DFT results

Within LDA, I substituting for Te (site 2 of 5) in monoclinic Li₂MoSiTe₆ [Cm] (1 in 18) (remark: doubtful: it includes the strain energy of another functional's geometry) is found to have a substitution energy of -0.49 eV. Cr substituting for Sn (site 1 of 2) in rhombohedral CdZnSn₂O₆ (cadmium zinc tin oxide) [R3] (1 in 8) was studied in PBEsol, where its lattice parameter a equals 5.377 Å, its c lattice constant equals 14.38 Å, its mean dopant–neighbour distance over the 6 closest atoms equals 1.940 Å and its volume change per atom equals -1.622 %. Within PET-OMat-S (machine-learned potential), the (100) facet of orthorhombic InGa₂N₃ (indium gallium nitride) [Cmc2₁] (10.0 Å film) is found to have a surface energy γ of 1.52 J/m². Within LDA, the (100) tetragonal BiCuOTe surface [P4/nmm] (6.0 Å film) (remark: doubtful) is found to have a DOS near EF (about ±0.2 eV) of 0.139 states/eV per atom. Within PET-OMat-S (machine-learned potential), monoclinic AsIn₆Sb₅ [Cm] is found to have a formation energy from the elements of -0.13 eV/atom. Within PBE, a neutral Ga monovacancy (site 3 of 6) in orthorhombic As₃Ga₆PSb₂ [Pmm2] (24-atom cell) is found to have an average outward breathing displacement of the defect's nearest neighbours of -0.141 Å and a maximum displacement of a host atom from its unrelaxed position of 0.172 Å. Within PBE, a (112̄0) surface slab of Ag (about 7 Å thick, with Cu for the outermost Ag) is found to have a work function Φ of 4.42 eV. Within PBE+D3(BJ), Cl substituting for Se (site 5 of 5) in trigonal CuBi₂LaSe₅ (copper bismuth lanthanum selenide) [P3m1] (1 in 20) (remark: doubtful: the moment doesn't fit the electron count, so bands are partly filled on this k-mesh) is found to have a total magnetization of the cell of 0.562 Bohr magnetons and a largest atomic spin magnetic moment of 0.056 Bohr magnetons. The (112̄0) facet of hexagonal NiPt intermetallic [P6̄m2] (8.2 Å film) was studied in vdW-DF-cx, where its calculated band gap equals 0.00 eV. Experiment gives bulk Pt0.5Ni0.5 (alloy, disordered fcc, Fm-3m) a band gap of 0 eV (a metal, no gap). Within PBE+U, a neutral Al monovacancy in weberite-type AlF₇Na₂Ni (44-atom cell) is found to have a total magnetization of the cell of 11 Bohr magnetons and a largest atomic spin magnetic moment of 2.091 Bohr magnetons. Si on a lattice site in α-Ge (1 in 54) was studied in r2SCAN0, where its calculated largest Eg near the Fermi energy equals 1.396 eV and its calculated E_gap (HOMO-LUMO) equals 1.396 eV. Within HSE03, the (100) tetragonal AsGa₃Sb₂ surface [I4̄m2] (8.5 Å film) is found to have an ionization energy of 4.85 eV. The (101̄1) facet of trigonal TiO₂ (titanium oxide) [P3₂21] (3.9 Å film) was studied in HSE06, where its calculated minimum direct band gap equals 4.270 eV. Measurements on bulk TiO2 (anatase, I41/amd) find a smallest direct gap of 3.98 eV (experiment quoted from earlier work). A (110) surface slab of Na₃Bi intermetallic (about 13 Å thick, with Ag for the outermost Na) was studied in r2SCAN+D4, where its work function Φ equals 3.75 eV. Within LDA, β-N₄Si₃ is found to have a calculated band gap of 3.94 eV. In experiments on N4Si3 (amorphous), the band gap is 5.0 eV (approximate value). Pb substituting for In in InBi [F-43m] (1 in 16) was studied in PBEsol, where its DOS near EF (about ±0.4 eV) equals 0.149 states/eV per atom.